WC predicts that Hf (Pm3̄n, No. 223) has a density of states within about 0.2 eV of the Fermi level of 2.377 states/eV per atom.
DFT-HSE06 predicts that BaTaO3 (Pm-3m) (on the lattice of BaPuO3) has a density of states within about 0.2 eV of the Fermi level of 0.278 states/eV per atom.
DFT-r2SCAN gives Al₂CuAgHg₄ (R3̄m, No. 166) a density of states within about 0.2 eV of the Fermi level of 0.281 states/eV per atom.
mTASK predicts that PbGe2Br6 (C2/m) (remark: doubtful) has a hole mass (harmonic mean over directions) of 1.294 m_e.
DFT-HSE06 predicts that Ca6SnSiO2 (P4/mmm) has a calculated smallest direct gap of 0.425 eV.
DFT (LDA) gives C₁₂H₈Br₂AgN₄ (P1̄, No. 2) (remark: doubtful: a missing or small moment may come from starting with too little spin, or none) a density of states within about 0.4 eV of the Fermi level of 0.104 states/eV per atom.
DFT-r2SCAN gives PdIn (Pm-3m) (+3% biaxial strain in the (111) plane) a volume of 18.2 Å³ per atom.
DFT-PBEsol predicts that zinc-blende BP (F-43m) has a volume of 11.5 Å³ per atom. When it is measured, the volume is 11.68 Å³/atom (diffraction).